Q: What does vdW-DF-C09 give for TiWSi4 (Amm2, #38) (remark: doubtful: it includes the strain energy of another functional's geometry)?
A: The enthalpy of formation is -0.28 eV atom⁻¹.

Q: What does rev-vdW-DF2+U give for cubic perovskite KMnF3 (Pm-3m, #221) (AFM, alternating (111) planes) (remark: doubtful: it includes the strain energy of another functional's geometry)?
A: The energy relative to the FM-initialized state is -12.78 meV per Mn atom.

Q: What does GGA-PBEsol give for GeO2 (C2221, #20) ((001)-plane biaxial strain: -1%)?
A: The first-shell O bond distance (max.) is 1.756 angstrom and the lattice strain Δd/d0 of the (001) planes is 0.446 %.

Q: What does GGA-PBEsol give for MnPtGa (P63/mmc) (+0.5% uniaxial strain along [1-100])?
A: The unit-cell edge length a is 4.308 angstrom, the lattice constant c is 5.330 angstrom, the volumetric mass density is 12.44 g cm⁻³, the average nearest-neighbor distance ⟨dNN⟩ is 2.542 angstrom, the minimum distance from Mn to its nearest neighbors is 2.665 angstrom and the first-shell Mn bond distance (max.) is 2.834 angstrom.
Experimentally, unstrained MnPtGa (P63/mmc) has a = 4.328, c = 5.576 Å (diffraction).

Task: estimate the GGA-PBE result for Ni2AuSn (P4/mmm, #123) ((001)-plane biaxial strain: +1.2%).
Answer: V/N 15.0 Å^3/atom

Q: What does vdW-DF-cx give for VC (Fm-3m, #225) (using the TaC cell parameters)?
A: The elastic constant C44 is 138.8 GPa, the maximum local spin moment is 0.000 μ_B, the νH is 0.122, the longitudinal wave velocity of the polycrystalline aggregate is 7.235 km/s, the polycrystalline transverse sound velocity is 4.746 km/s and the θD^el is 694.9 K.
In the lab, unstrained VC (cubic, Fm-3m) shows a Poisson's ratio of 0.22.

Q: What does GGA-PBE give for Mo (Im-3m) (at 4 GPa)?
A: The calculated band gap is 0.00 eV.
When Mo (Im-3m) at ambient pressure is measured, the band gap is 0 eV (a metal, no gap).

Task: estimate the PBE+D3(BJ) result for W2SeTe3 (P3m1, #156) ((0001)-plane biaxial strain: -1.6%).
Answer: lowest zone-center optical phonon frequency (negative if imaginary) 28.90 cm⁻¹

Q: What does DFT-LDA give for InGa5P6 (Cm, #8)?
A: The calculated lowest direct band-gap energy E_dir is 1.151 eV.

Q: What does PET-MAD-S 1.6 (machine-learned potential) give for beta-Li3VO4 (pressurized to 6 GPa)?
A: The V/N is 9.7 Å^3/atom.
Experimentally, Li3VO4 (Pmn21) at ambient pressure has a volume of 10.65 Å³/atom (diffraction).

Task: estimate the r²SCAN result for Ru4GeSi3 (R3, #146).
Answer: calculated band gap 0.24 eV

Q: What does SCAN give for CoAg3 (Pmm2, #25) (uniaxially strained by +3% along [100])?
A: The total magnetic moment per atom is 0.47 μ_B/atom.

Task: estimate the HSE06@PBE result for W4S3Se5 (P3m1) (-2% biaxial strain in the (0001) plane).
Answer: calculated lowest direct band-gap energy E_dir 2.175 eV

Q: What does MACE-MPA-0+D3(BJ) (machine-learned potential) give for ScAlO3 (C2/m) (remark: without LO-TO splitting)?
A: The highest optical phonon frequency at Γ is 749 cm⁻¹.

Q: What does PBE+D3(BJ) give for Te-I ((0001)-plane biaxial strain: -2%) (remark: doubtful)?
A: The average nearest-neighbor distance ⟨dNN⟩ is 2.942 angstrom, the minimum distance from Te to its nearest neighbors is 2.942 angstrom and the first-shell Te bond distance (max.) is 2.942 angstrom.

Task: estimate the PET-OMAD-S (machine-learned potential) result for K4TiSe4 (P-43m, #215).
Answer: Hill-averaged shear modulus GH 9.03 GPa, Young's modulus (Voigt–Reuss–Hill average) 22.98 GPa, elastic constant C11 34.04 GPa, elastic constant C12 8.25 GPa and elastic constant C44 7.09 GPa

Task: estimate the GGA-PBE result for W2Nb3 (Fmmm, #69) ((001)-plane biaxial strain: +1%).
Answer: density of states within about 0.2 eV of the Fermi energy 0.764 states/eV per atom

Q: What does r²SCAN give for K2P4S7 (C2/c, #15)?
A: The electron effective mass m* is 0.93 m_0.

Q: What does HSE give for SiGe5N8 (Cc, #9)?
A: The calculated lowest direct band-gap energy E_dir is 4.322 eV.

Task: estimate the r2SCAN+D3(BJ) result for Re2S3Se (P-3m1, #164).
Answer: volumetric mass density 8.245 g cm⁻³, average nearest-neighbor distance ⟨dNN⟩ 2.405 angstrom, unit-cell edge length a 3.239 angstrom, lattice constant c 24.27 angstrom and average of the 6 shortest interatomic distances from the Re site 2.422 angstrom

Q: What does r²SCAN give for 10H-SiC (P3m1, #156)?
A: The enthalpy of formation is -0.36 eV atom⁻¹.
Experimentally, SiC (phase not stated) has a formation enthalpy of -65.3 kJ/mol (298 K).

Task: estimate the HSE06@PBE result for antiperovskite Ca3SbN (uniaxially strained by -2% along [110]).
Answer: calculated band gap 1.22 eV

Q: What does DFT-LDA give for a two-dimensional structure of HfNbSeSTe2 (uniaxially strained in-plane by +4.8%, normal to a shortest lattice vector) (remark: doubtful)?
A: The density of states within about 0.2 eV of the Fermi energy is 0.635 states/eV per atom.

Q: What does DFT-LDA give for In2GaSb2Bi (Imm2)?
A: The enthalpy of formation is -0.03 eV atom⁻¹.

Q: What does AM05 give for ScAuGa (P63mc) (-1.6% biaxial strain in the (0001) plane)?
A: The density of states within about 0.2 eV of the Fermi energy is 0.681 states/eV per atom.

Task: estimate the AM05 result for FePtNi2 (Pmmm, #47) ((001)-plane biaxial strain: +1.2%).
Answer: total magnetic moment per atom 1.09 μ_B/atom

Q: What does GGA-PBEsol give for a two-dimensional structure of Zr2S3Se (remark: doubtful)?
A: The CBM depth below vacuum is 5.60 eV.

Task: estimate the PET-MAD-S 1.6 (machine-learned potential) result for W2Ge3C5 (I-4m2, #119).
Answer: V/N 12.3 Å^3/atom

Task: estimate the GGA-PBEsol result for ZrTiO4 (Cmmm, #65) ((001)-plane biaxial strain: -0.5%).
Answer: V/N 11.5 Å^3/atom

Task: estimate the PET-OMat-S+D3(BJ) (machine-learned potential) result for α-quartz SiO2 ((0001)-plane biaxial strain: -1%).
Answer: V/N 12.4 Å^3/atom
In experiments on unstrained SiO2 (P3121), the volume is 12.62 Å³/atom (diffraction).

Q: What does GGA-PBEsol give for Nb4As3P (C2, #5) ((010)-plane biaxial strain: +0.8%)?
A: The V/N is 16.9 Å^3/atom.

Task: estimate the GGA-PBE result for Ba4PdO6 (R-3c, #167) ((10-10)-plane biaxial strain: +1.6%).
Answer: V/N 18.1 Å^3/atom